{"formula": "Fe₂Si₈As₃P₅", "sg": "No. 1", "case": "ordered P1 structure with 58% unlike-atom pairs", "xc": "DFT-HSE06", "calculated minimum direct band gap [eV]": 1.986}
{"formula": "Ba₃In₂O₆", "sg": "No. 139", "xc": "PBE0", "calculated minimum direct band gap [eV]": 3.478}
{"formula": "Mo3S4Se2", "sg": "Cm", "case": "+3% biaxial strain in the (001) plane", "xc": "DFT (LDA)", "calculated minimum direct band gap [eV]": 1.260}
{"formula": "SiSn", "sg": "No. 156", "case": "(0001) in-plane biaxial strain of -2.25%, no out-of-plane cell relaxation", "xc": "DFT-HSE06", "calculated minimum direct band gap [eV]": 1.361}
{"formula": "SnGe₁₁Si₂", "sg": "No. 160", "xc": "DFT-HSE06", "calculated minimum direct band gap [eV]": 0.430}
{"formula": "α-B2O3", "sg": "P3121", "xc": "r2SCAN+rVV10", "calculated minimum direct band gap [eV]": 7.653}
{"formula": "CAsF₅N₂OTe₂", "sg": "No. 14", "xc": "HSE06+D3", "calculated minimum direct band gap [eV]": 2.329}
{"formula": "TiNAt", "sg": "Pmmn", "case": "on the lattice of HfNAt", "xc": "B3PW91", "calculated minimum direct band gap [eV]": 0.533}
{"formula": "Cd4SeTeS2", "sg": "Amm2", "case": "+0.8% biaxial strain in the (100) plane", "xc": "HSE06@PBE", "calculated minimum direct band gap [eV]": 0.972}
{"formula": "BiPSe₃", "sg": "No. 11", "case": "at the lattice parameters of BiAsSe₃", "xc": "GW (G0W0 from r2SCAN)", "calculated minimum direct band gap [eV]": 1.018}
{"formula": "GaAlN₂", "sg": "No. 164", "xc": "HSE06+D3", "calculated minimum direct band gap [eV]": 3.635}
{"formula": "B₆PAs₃Sb₂", "sg": "No. 156", "xc": "M06-HF", "calculated minimum direct band gap [eV]": 5.982}
{"formula": "HfO₂", "sg": "No. 60", "case": "-1.5% [001] uniaxial strain", "experimental value": "unstrained HfO2 (monoclinic, P21/c): smallest direct gap 5.61 eV (powder, 300 K, diffuse reflectance)", "xc": "evGW@r2SCAN", "calculated minimum direct band gap [eV]": 7.367}
{"formula": "AgC₂N₃", "sg": "No. 63", "case": "+2% uniaxial deformation along [001], cell otherwise fixed", "xc": "TPSSh", "calculated minimum direct band gap [eV]": 4.098}
{"formula": "Li₂Ba₂BiSb", "sg": "No. 74", "case": "-1% biaxial strain parallel to (001)", "xc": "GW (G0W0 from r2SCAN)", "calculated minimum direct band gap [eV]": 0.757}
{"formula": "CsVN₂", "sg": "No. 227", "case": "+0.5% [110] uniaxial strain", "xc": "DFT-HSE06", "calculated minimum direct band gap [eV]": 1.264, "energy difference ΔE with respect to the unstrained lattice [meV/atom]": 0.187, "σ_uniaxial (tensile > 0) [GPa]": 0.725}
{"formula": "TlCu₂InCl₆", "sg": "No. 148", "case": "-1.5% [112̄0] uniaxial strain", "xc": "DFT-r2SCAN", "calculated minimum direct band gap [eV]": 1.542}
{"formula": "La₃CuZrS₇", "sg": "No. 173", "case": "-2.4% biaxial strain parallel to (101̄0)", "xc": "HISS", "calculated minimum direct band gap [eV]": 3.196, "orientationally averaged effective hole mass (harmonic average) [m_e]": 1.082}
{"formula": "Mo₂S₂SeTe", "sg": "No. 156", "xc": "r2SCAN+D3(BJ)", "calculated minimum direct band gap [eV]": 1.227}
{"formula": "beta-TeO2", "sg": "Pbca", "experimental value": "optical gap 3.7 eV (optical absorption)", "xc": "DD-r2SCANH", "calculated minimum direct band gap [eV]": 4.099}
{"formula": "C₁₆H₈N₂", "sg": "No. 2", "case": "at 1 GPa", "xc": "DD-PBE0", "calculated minimum direct band gap [eV]": 2.990}
{"formula": "C₆H₁₇SbN₂O₅", "sg": "No. 2", "case": "at the lattice parameters of C₆H₁₇AsN₂O₅", "xc": "ωB97X", "calculated minimum direct band gap [eV]": 9.131}
{"formula": "C₁₆H₁₀HgN₄S₄", "sg": "No. 5", "case": "at 3 GPa", "xc": "rVV10", "calculated minimum direct band gap [eV]": 1.911}
{"formula": "MgB₄", "sg": "No. 62", "xc": "M06-HF", "calculated minimum direct band gap [eV]": 4.701}